Computed values

r2SCAN gives NaLi2Bi (Fm-3m, cubic) (remark: without LO-TO splitting) a highest Γ-point phonon frequency of 283 1/cm.
r2SCAN predicts that YSn3Te4 (Pm-3m) has a volume of 31.9 Å^3/atom.
r2SCAN+rVV10 gives Bi2S3 (R-3m) (remark: without LO-TO splitting) a highest Γ-point phonon frequency of 269 1/cm.
HSE06 predicts that KAg2VS4 (I-42m, tetragonal) has a calculated bandgap energy of 0.44 eV.
HSE06 predicts that BaPbBr2F2 (P4mm) has a calculated bandgap energy of 4.37 eV.
r2SCAN predicts that CsAu3S2 (P-3m1, trigonal) has a total magnetic moment per atom of 0.00 Bohr magnetons per atom.
PBEsol gives HfWC2 (P6_3/mmc, hexagonal) a volume of 11.0 Å^3/atom.
vdW-DF-cx predicts that LiSbPoO6 (P312, trigonal) has a heat of formation of -1.16 eV per atom.
the Wannier-Mott model (on r2SCAN's masses and permittivity) predicts that Cu2ZrCl6 (P-1, triclinic) has a Wannier-Mott exciton binding energy of 0.488 eV and a Wannier exciton Bohr radius a_X of 3.0 Å.
Measurements on NaOH (Cmcm) find a formation enthalpy of -425.8 kJ/mol (powder, 298.15 K, solution calorimetry in water). rev-vdW-DF2 predicts that alpha-NaOH (Cmcm) has a heat of formation of -1.39 eV per atom.
HSE06 gives Pm2GeBr2 (R-3m, rhombohedral) (remark: 4f levels left out) a calculated direct band gap of 0.72 eV.
r2SCAN+rVV10 gives KSnSb (P6_3mc, hexagonal) a m_h* along the heaviest direction of 1.21 mₑ, a vertical energy spacing from the valence band edge to the next band below of 0.73 eV, a smallest splitting between the lowest and next conduction bands near the conduction band minimum of 0.49 eV, a smallest separation ΔE_min to the next band for near-edge hole states of 0.59 eV, an averaged effective mass of the heavier carrier type (electron or hole) of 0.34 mₑ and a contrast between the preferred directions of electrons and holes of 20.1.